Simulation summary

VRhCo4 (F-43m) | DFT (r2SCAN) (remark: doubtful) | magnetic moment per atom 0.97 μ_B/atom
NaCeS2 (R-3m) | DFT-PBEsol | cell volume per atom 23.7 Å3/atom
ZnPd2Cu (Fm-3m), +1.6% biaxial strain in the (110) plane | MN15-L | DOS near E_F (about ±0.2 eV) 0.168 states/eV per atom | ⟨v_F⟩ 9.994 10⁵ m/s
ordered In0.5Ga0.5As0.25Sb0.75 (Pmm2) | PET-OMAD-S (machine-learned potential) | formation energy -0.11 eV per atom
Mg2La2Pd (I4/mmm), (001) biaxial strain, ε = +1.5% | hybrid DFT (HSE06) | cell volume per atom 27.8 Å3/atom
molybdenum diarsenide (MoAs2) (Fd-3m) | hybrid DFT (HSE06) (remark: without LO-TO splitting) | highest phonon wavenumber at q = 0 (without LO–TO splitting) 342 1/cm
VGeBi (I4mm) | DFT (r2SCAN) (remark: without LO-TO splitting) | highest phonon wavenumber at q = 0 (without LO–TO splitting) 243 1/cm
BaPdSiGe2 (I4mm) | DFT (r2SCAN) (remark: without LO-TO splitting) | highest phonon wavenumber at q = 0 (without LO–TO splitting) 266 1/cm
TaTiN2 (Pmc21) | PET-OMAD-S (machine-learned potential) | bulk elastic modulus 219 GPa
V3Ge2Sn (Imm2) | PET-OMat-S (machine-learned potential) (remark: doubtful: it relaxed to a cell whose proportions differ from the given one's by over 8%) | cell volume per atom 18.2 Å3/atom
ordered Ga0.4Al0.6P (I-4m2) | DFT (r2SCAN) | cell volume per atom 20.4 Å3/atom
Ca6GeO8 (Fm-3m) | hybrid DFT (HSE06) | formation energy -2.80 eV per atom
ZrPt (Pmma) | hybrid DFT (HSE06) | DOS near E_F (about ±0.2 eV) 0.594 states/eV per atom | ⟨v_F⟩ 5.224 10⁵ m/s
Sc3ZrSn2 (P-4m2) | HSEsol+SOC | theoretical bandgap 0.00 eV
manganese disilicide (MnSi2) (P6422) | PET-OMat-S (machine-learned potential) | bulk elastic modulus 191 GPa
Pd3In2S2 (R-3m) | vdW-DF3-opt1 | DOS near E_F (about ±0.2 eV) 0.430 states/eV per atom
Y3InO6 (R3) | DFT-PBEsol | bulk elastic modulus 150 GPa
ordered GaTe0.25Se0.25S0.5 (R3m) | vdW-DF3-opt2 | cell volume per atom 24.5 Å3/atom
CaHN (Ama2) | DFT (r2SCAN) | cell volume per atom 11.0 Å3/atom
FePt3 (P4/mmm) | PBEsol+DMFT | largest local d moment surviving at long times in the paramagnet 2.872 Bohr magnetons | largest instantaneous d-shell magnetic moment 3.021 Bohr magnetons
RbClF (I4/mmm) | PET-MAD-S 1.6 (machine-learned potential) (remark: without LO-TO splitting) | highest phonon wavenumber at q = 0 (without LO–TO splitting) 439 1/cm
gallium vanadate (GaVO4) (F-43m) | DFT (r2SCAN) | lowest optical phonon frequency at Γ (imaginary shown as negative) -58.65 1/cm
K3Mg2F7 (I4/mmm) | hybrid DFT (HSE06) | theoretical bandgap 9.01 eV
Cd4SnSSe4 (R3m) | DFT-PBEsol | lowest optical phonon frequency at Γ (imaginary shown as negative) 41.36 1/cm
orthorhombic Cu2GeSe3 (Imm2) | DFT (r2SCAN) | cell volume per atom 21.6 Å3/atom [measured: Cu2GeSe3 (Cc): volume 21.48 Å³/atom (293 K, diffraction)]
C49 titanium disilicide, [001] axis strained uniaxially by +1.5% | DFT-PBEsol | cell volume per atom 14.0 Å3/atom [measured: unstrained TiSi2 (Fddd): volume 14.14 Å³/atom (diffraction)]
Pb3Sn2S2Se3 (R3m), (11-20) biaxial strain, ε = -1.5% | r2SCAN+rVV10 | energy relative to the unstrained structure 4.064 meV per atom | average in-plane stress (tensile positive) -1.660 GPa
ZrRhPt (P63/mmc) | DFT (r2SCAN) | formation energy -0.96 eV per atom
Li2SnI4 (C2/m) | DFT-PBEsol | hole conductivity effective mass (directional harmonic mean) 0.533 mₑ
Al2Se5 (I4/m), [100] axis strained uniaxially by -2% | DFT-PBEsol | energy relative to the unstrained structure 1.750 meV per atom | σ (uniaxial, tension positive) -1.221 GPa
B19 TiPd | DFT-PBEsol | formation energy -0.57 eV per atom
VCr2 (I4/mmm) | TM | cell volume per atom 11.8 Å3/atom